{"compound": "HfTiO4", "space_group": "P-421m", "experiment": "HfTiO4 (orthorhombic, Pbcn): optical gap 3.42 eV (film, annealed, indirect allowed transition, XPS Hf:Ti 0.38:0.62, optical absorption)", "method": "HSE06 hybrid DFT", "computed band gap [eV]": 3.94}
{"compound": "TaZrC₂", "space_group": "No. 174", "method": "SCAN", "formation energy [eV per atom]": -0.10}
{"compound": "ordered Ga₀.₂Al₀.₈P", "space_group": "No. 82", "system": "-0.5% equibiaxial strain in (110)", "method": "DD-PBE0", "computed smallest direct gap [eV]": 2.762}
{"compound": "RuCuZn₂", "space_group": "No. 225", "method": "PET-MAD-S 1.6 (machine-learned potential)", "formation energy [eV per atom]": -0.10}
{"compound": "2H-Ge", "system": "under uniaxial strain of +2% in the [11̄00] direction, other dimensions fixed", "method": "optB88-vdW", "computed band gap [eV]": 0.00}
{"compound": "Al₂B₄AsP₃Sb₂", "space_group": "No. 8", "method": "PET-OMat-S (machine-learned potential)", "shear modulus (Hill average) [GPa]": 65.66, "Young's modulus (Hill average) [GPa]": 160.9, "highest zone-centre vibration of the computed cell [cm⁻¹]": 697.6, "energy of mixing from AlB2P2Sb and AlB2As2Sb in the P3m1 structure [meV/atom]": -25.39, "Poisson's ratio (Hill average)": 0.225, "Vickers hardness (empirical estimate) [GPa]": 9.914}
{"compound": "SrCo₂Si₂", "space_group": "No. 139", "system": "at the lattice parameters of SrCo₂Ge₂", "method": "r2SCAN meta-GGA", "computed band gap [eV]": 0.00}
{"compound": "Pd₄Se", "space_group": "No. 114", "system": "+2.4% [001] uniaxial strain", "experiment": "unstrained Pd4Se (P-421c): band gap 0 eV (a metal, no gap)", "method": "OFR2", "computed band gap [eV]": 0.00}
{"compound": "IrPdNi₂Ge₂", "space_group": "No. 99", "method": "MACE-MPA-0 (machine-learned potential)", "volume [Å³ per atom]": 13.6}
{"compound": "ZrMoPt₄", "space_group": "No. 47", "method": "DFT (PBEsol)", "formation energy [eV per atom]": -0.66}
{"compound": "ordered KLi₂P₀.₅Sb₀.₅", "space_group": "No. 25", "method": "PBEsol+D3(BJ)", "volume [Å³ per atom]": 22.3}
{"compound": "Hf₃NbC₂N₂", "space_group": "No. 123", "method": "DFT (PBEsol)", "resistivity at 300 K [μΩ cm]": 24.2}
{"compound": "2H-WS2", "space_group": "P63/mmc", "experiment": "volume 17.68 Å³/atom (diffraction)", "method": "rev-vdW-DF2", "volume [Å³ per atom]": 18.0}
{"compound": "Ba₂Cd₂In", "space_group": "No. 71", "method": "r2SCAN meta-GGA", "density of states within about 0.2 eV of the Fermi level [states/eV per atom]": 0.734, "Drude plasma energy (mean over directions) [eV]": 3.385, "resistivity times mean free path, ρλ (mean over directions) [10⁻¹⁶ Ω m²]": 20.87}
{"compound": "Ti2MoNi", "space_group": "P4/mmm", "method": "rev-vdW-DF2", "lowest optical phonon at the zone centre (negative if imaginary) [cm⁻¹]": 108.3}
{"compound": "Ru2CuAl3", "space_group": "P4/mmm", "method": "DFT (PBEsol)", "volume [Å³ per atom]": 13.1}
{"compound": "Y₂ZnPd₃", "space_group": "No. 166", "method": "DFT (PBEsol)", "formation energy [eV per atom]": -0.78}
{"compound": "Be2Mg2Se3Te", "space_group": "R3m", "system": "+2% uniaxial strain along [1-100], other dimensions held", "method": "MACE-MPA-0 (machine-learned potential)", "energy relative to the unstrained cell [meV/atom]": 2.152, "uniaxial stress, positive in tension [GPa]": 1.445}
{"compound": "Ga3PAs2", "space_group": "I-4m2", "system": "-1.2% biaxial strain in the (001) plane", "method": "PBE0", "computed smallest direct gap [eV]": 2.499}
{"compound": "Au₃Cu₂", "space_group": "No. 71", "method": "LDA (VWN)", "density of states within about 0.2 eV of the Fermi level [states/eV per atom]": 0.277}
{"compound": "ordered GeSe₀.₅Te₀.₅", "space_group": "No. 160", "system": "+3% [11̄00] uniaxial strain", "method": "rVV10", "volume [Å³ per atom]": 28.6}
{"compound": "Cs4AuHCl2", "space_group": "P2/m", "system": "+1% uniaxial strain along [010]", "method": "DD-RSH-CAM", "computed band gap [eV]": 4.92}
{"compound": "KNa₂P", "space_group": "No. 59", "method": "DFT-LDA", "volume [Å³ per atom]": 26.2}
{"compound": "Ru₃Co₂Al₅", "space_group": "No. 10", "method": "HSE06 hybrid DFT", "volume [Å³ per atom]": 12.4}
{"compound": "InAl₂P₂As", "space_group": "No. 156", "system": "+4.5% equibiaxial strain in (101̄0)", "method": "DFT-LDA", "computed smallest direct gap [eV]": 0.169}
{"compound": "CrAs₂", "space_group": "No. 187", "method": "DFT-LDA", "volume [Å³ per atom]": 16.3}
{"compound": "CsMgN₃O₆", "space_group": "No. 146", "method": "DFT (PBEsol)", "lowest optical phonon at the zone centre (negative if imaginary) [cm⁻¹]": 80.91, "mean electronic relative permittivity": 2.934, "long-wavelength refractive index (mean over directions)": 1.713, "birefringence (extraordinary less ordinary index)": -0.033}
{"compound": "ZrFeRhGa", "space_group": "F-43m", "method": "r2SCAN meta-GGA", "formation energy [eV per atom]": -0.51}
{"compound": "LuScTi4Co6", "space_group": "I4/mmm", "system": "at 2.5 GPa", "method": "DFT (PBEsol)", "net magnetic moment [μB per atom]": 0.04}
{"compound": "MoW₂Rh₅", "space_group": "No. 38", "method": "MACE-MPA-0 (machine-learned potential)", "transverse speed of sound in a polycrystal [km/s]": 3.197, "elastic Debye temperature [K]": 434.9}
{"compound": "Sr2Ca2MgCdAs2Sb2", "space_group": "Cm", "method": "DFT (PBEsol)", "remark": "doubtful", "mean electron effective mass [electron masses]": 0.14}
{"compound": "Y₃ScP₄", "space_group": "No. 221", "method": "r2SCAN meta-GGA", "bulk modulus [GPa]": 92}